Computed values

Formula  Space group  System  Method  Remark  Result  lab value
MgHf2O5(0 0 1) surface  Cmcm, no. 63  10.5 Å thick layer  HSEsol  -  computed band gap 4.96 eV  -
Hf2ZrC3(10-10) surface  P-3m1, no. 164  8.6 Å thick layer  SevenNet-0 (machine-learned potential)  -  surface energy 3.63 J/m2  -
NbMoS2Se2  P-6m2, no. 187  neutral V_S center, 24-atom supercell  rev-vdW-DF2  -  density of states within about 0.4 eV of the Fermi level 0.307 states/eV per atom  -
Sc3Zr3FeTe2  Amm2, no. 38  -  GGA-PBEsol  doubtful: it includes the strain energy of another functional's geometry  formation energy -0.63 eV/atom  -
HfTe2  P-3m1, no. 164  2D form, 1-layer  PBE+D3(BJ)  -  formation energy -0.68 eV/atom  -
CdZn2S3(1 0 0) surface  I-4m2, no. 119  7.9 Å thick layer  GLLB-SC  -  computed band gap 3.52 eV  -
Sn3SeTe2  P-3m1  N substituting for Se, 1 in 4  GGA-PBEsol  -  lattice constant a 4.311 Å; lattice constant c 10.71 Å; mean distance from the doped site to its 6 nearest neighbours 2.820 Å; change in volume per atom -1.782 %  -
ScInSi2O7  C2, no. 5  N_O center (site 3 of 4), 7.14% N substitution  GGA-PBEsol  -  lattice constant a 6.598 Å; lattice constant b 8.606 Å; lattice constant c 4.747 Å; mean distance from the doped site to its 2 nearest neighbours 1.679 Å; change in volume per atom 0.895 %  -
AlBP2  C2/m, no. 12  -  r2SCAN meta-GGA  -  density of states within about 0.4 eV of the Fermi level 0.061 states/eV per atom  -
PdPt2Co3O6  C2/m  (010) surface, 8.4 Å film  GGA-PBEsol  -  density of states within about 0.2 eV of the Fermi level 0.517 states/eV per atom; spin polarisation near the Fermi level -20.70 %; largest spin moment on one atom 1.481 μB  -
layered hexagonal AlN  P63/mmc  (10-10) surface, 17.2 Å film  PBE0@PBE  -  computed smallest direct gap 3.742 eV  AlN (F-43m): smallest direct gap 5.93 eV (film, spectroscopic ellipsometry)
Janus SnSSe  -  2D form, layer count 3  PBE+D3(BJ)  -  computed band gap 0.63 eV  SnSSe (alloy, P-3m1): band gap 1.59 eV (nanostructure, diffuse reflectance)
In2SeS  -  Sb substituting for Se in a sheet, under -1.2% of biaxial strain in its plane, 25% Sb  GGA-PBEsol  doubtful  work function 5.63 eV  -
2H-SiC(10-10) surface  -  H-capped slab of thickness 10.7 Å  r2SCAN meta-GGA  -  computed band gap 3.13 eV  bulk SiC (2H, P63mc): band gap 3.2 eV
ThPd  Pnma, no. 62  Ag_Pd center, on 1 of 16 sublattice sites  r2SCAN meta-GGA  -  density of states within about 0.4 eV of the Fermi level 0.839 states/eV per atom  -
ordered Si0.5Ge0.5(11-20) surface  R-3m, no. 166  H-capped slab of thickness 6.0 Å  DFT-LDA  doubtful: it includes the strain energy of another functional's geometry  surface energy relative to the bulk and H2 molecules 0.104 J/m²  -